First-principles data

compound & system & theory & density of states within about 0.2 eV of the Fermi level [states/eV per atom] & mean Fermi velocity [10⁵ m/s] & shear modulus (Hill average) [GPa] & Young's modulus (Hill average) [GPa] & elastic constant C11 [GPa] & elastic constant C12 [GPa] & expt. \\
\hline
rock-salt ZrN & at 10 GPa & LDA & 0.305 & 10.88 & 178.6 & 453.1 & 715.7 & 132.0 & ZrN (Fm-3m) at ambient pressure: C12 88 GPa (295 K, neutron scattering); ZrN (NaCl type, Fm-3m) at ambient pressure: shear modulus 159 GPa; ZrN (fcc, Fm-3m) at ambient pressure: Young's modulus 510 GPa; ZrN (rock salt, Fm-3m) at ambient pressure: C11 471 GPa \\